[r²SCAN+D4] CaIrO3 (calcium iridate) in Cmcm (remark: in its own antiferromagnetic order): net magnetic moment = 0.00 μB/atom; vs experiment: saturation moment per atom 0.008 μB (polycrystal, 5 K, SQUID magnetometry)
[BEEF-vdW] ScNi2 in Fd-3m: net magnetic moment = 0.00 μB/atom
[HSE06+D3] Ni2HfGa in Fm-3m: net magnetic moment = 0.12 μB/atom
[r²SCAN+D3] GdScS3 in Pnma (remark: in its own antiferromagnetic order): net magnetic moment = 0.00 μB/atom
[r2SCAN] CsMnBr3 (cesium manganese tribromide) in P6_3/mmc (remark: in its own antiferromagnetic order): net magnetic moment = 0.00 μB/atom
[PBEsol] L12 FePd3 in Pm-3m: net magnetic moment = 1.07 μB/atom; vs experiment: saturation moment per atom 1.09 μB (Cu3Au type, 0 K, ordered state)
[SCAN] MnSiO3 (manganese metasilicate) in P2_1/c (remark: in its own antiferromagnetic order): net magnetic moment = 0.00 μB/atom
[vdW-DF2] MnIrSn in F-43m (remark: in its own antiferromagnetic order): net magnetic moment = 0.00 μB/atom
[B3LYP] K2FeGe3Se8 in P2_1 (remark: it relaxed far from the starting structure): net magnetic moment = 0.00 μB/atom
[LDA] C15 ZrZn2: net magnetic moment = 0.12 μB/atom; vs experiment: saturation moment per atom 0.04 μB (0 K, sample A)
[r2SCAN] Fe2TiO4 in Imma: net magnetic moment = 0.09 μB/atom; vs experiment: Fe2TiO4 (ulvöspinel, Fd-3m): saturation moment per atom 0.029 μB (in a saturating field, approximate; weak net moment of a nominal antiferromagnet)
[vdW-DF3-opt2] perovskite potassium copper trifluoride in I4/mcm (remark: in its own antiferromagnetic order): net magnetic moment = 0.00 μB/atom
[PBE+D3] manganese germanium diphosphide chalcopyrite (remark: D3 may have made this false; in its own antiferromagnetic order): net magnetic moment = 0.00 μB/atom
[rev-vdW-DF2] Fe4O5 in Cmcm: net magnetic moment = 0.46 μB/atom
[r²SCAN+U] spinel CdFe2O4 in Fd-3m (remark: in its own antiferromagnetic order): net magnetic moment = 0.00 μB/atom
[HSE06] magnetite (Fe3O4) in Fd-3m: net magnetic moment = 0.57 μB/atom; vs experiment: saturation moment per atom 0.57 μB (inverse spinel)
[PBE+D3] niobium iron antimonide half-Heusler: net magnetic moment = 0.00 μB/atom
[MS2] hexagonal pentatitanium trisilicide: net magnetic moment = 0.00 μB/atom
[HSE06+D3] Co3S4 (tricobalt tetrasulfide) in Fd-3m (remark: in its own antiferromagnetic order): net magnetic moment = 0.00 μB/atom
[LDA] A15 Nb3Au: net magnetic moment = 0.00 μB/atom
[BLYP] CeIn3 in Pm-3m (remark: in its own antiferromagnetic order): net magnetic moment = 0.00 μB/atom
[BLYP] C15 ZrMo2: net magnetic moment = 0.00 μB/atom
[r²SCAN+D4] Ni3S4 in Fd-3m: net magnetic moment = 0.04 μB/atom
[PBEsol] NaCl-type ytterbium monophosphide: net magnetic moment = 0.00 μB/atom
[PBE+U] NiSO4 in Cmcm (remark: in its own antiferromagnetic order): net magnetic moment = 0.00 μB/atom
[optB86b-vdW] LiCrGe2O6 in P21/c (remark: in its own antiferromagnetic order): net magnetic moment = 0.00 μB/atom
[LDA] A15 Ti3Au: net magnetic moment = 0.00 μB/atom
[optB88-vdW] Nb5Ge3 in I4/mcm: net magnetic moment = 0.00 μB/atom
[HSE06+D3] C40 tantalum disilicide: net magnetic moment = 0.00 μB/atom
[revTPSS] rock-salt niobium monocarbide in Fm-3m: net magnetic moment = 0.00 μB/atom
[vdW-DF2] K3Cr2P3S12 in P2_1/c (remark: in its own antiferromagnetic order): net magnetic moment = 0.00 μB/atom
[optB86b-vdW] kamiokite (Fe2Mo3O8) (remark: in its own antiferromagnetic order): net magnetic moment = 0.00 μB/atom